First-principles data

formula, space group, system, observed, theory, bulk modulus [GPa]
Be2MgSSe2, "Cc, No. 9", -, -, PBEsol, 71
BaNOY, "P4/mmm, No. 123", -, -, PBEsol, 110
HfMoNiTi, "F-43m, No. 216", -, -, PET-OMat-S (machine-learned potential), 160
Mo2Ta3, "R-3m, No. 166", -, -, PET-OMat-S (machine-learned potential), 218
Rh3Cu6InSn2, C2/m, -, -, PBEsol, 170
C4HfSi2V, "P3m1, No. 156", -, -, SevenNet-0 (machine-learned potential), 209
AgBiBr2Cl4Fr2, "I4/mmm, No. 139", -, -, PBEsol, 29
ScAlB4, P6/mmm, 1 + 1 superlattice, -, PBEsol, 200
Cu2SnGeP4, I-4, -, -, MACE-MPA-0 (machine-learned potential), 65
ordered Cd0.5Hg0.25Zn0.25S0.75Se0.25, "Pm, No. 6", -, -, MACE-MPA-0 (machine-learned potential), 49
In2N3P2Sc3, "C2/m, No. 12", -, -, PET-OMAD-S (machine-learned potential), 96
AlBaSnZn2, "I4mm, No. 107", -, -, PBEsol, 53
BaCu2Si, "Pmmn, No. 59", -, -, PBEsol, 62
Mn4ScTi, "F-43m, No. 216", -, -, PBEsol, 204
ordered CdPbSe0.5S1.5, "C2, No. 5", -, -, PET-MAD-S 1.6 (machine-learned potential), 53
Cu3Ti4W, "P4/mmm, No. 123", -, -, EAM (force field), 134
Br2Cl4InLiRb2, "P-1, No. 2", -, -, MACE-MPA-0 (machine-learned potential), 9
Li2RaS4Si, "I-42m, No. 121", -, -, PET-MAD-S 1.6 (machine-learned potential), 44
La3InCu4O8, R-3m, -, -, PBEsol, 114
NaCl-type strontium selenide, -, -, bulk modulus = 45.2 GPa (powder), LDA, 50
AlCuHg2S4, "I-42m, No. 121", -, -, PBEsol, 73
GaPd2Ta, "P4/mmm, No. 123", -, -, MACE-MPA-0 (machine-learned potential), 168
Fe3La2Si6Y, "C2/m, No. 12", -, -, PET-OMat-S (machine-learned potential), 107
Sr2CaBN3, P4/mmm, -, -, PBEsol, 76
GaBiTe2, R-3m, -, -, PBEsol, 40
LuGaCO, R-3m, -, -, SevenNet-l3i5+D3(BJ) (machine-learned potential), 155
CsNaLiTaS4, I-4, -, -, PET-MAD-S 1.6 (machine-learned potential), 25
AsCuMg, "P6_3mc, No. 186", -, -, HSEsol, 65
C3Hf2Ta, "I4/mmm, No. 139", -, -, PBEsol, 280
AgCsCu3K3, "Pmm2, No. 25", -, -, PET-OMAD-S (machine-learned potential), 13
CHfN2Ti2, "Imm2, No. 44", -, -, PET-OMAD-S (machine-learned potential), 260
CdRu2Y3, "P4/mmm, No. 123", -, -, PET-OMat-S (machine-learned potential), 74